Simulation summary

When hexagonal perovskite cesium copper trichloride in P6122, #178 is calculated with r2SCAN+rVV10 (remark: the magnetic order is undecided), the maximum atomic magnetic moment μ_max is 0.58 Bohr magnetons, the μ_0M_s is 0.09 T and the energy advantage of parallel spin alignment over the best alternative arrangement is -3 meV per magnetic atom. Measurements on it find an ordered moment of 0.58 μB (for Cu, at 4.2 K, by neutron diffraction, on a single crystal). We ran r2SCAN+U on Mn2O(CO3) in Cc and found that its maximum atomic magnetic moment μ_max is 4.10 Bohr magnetons, its μ_0M_s is 0.00 T and its energy advantage of parallel spin alignment over the best alternative arrangement is -48 meV per magnetic atom.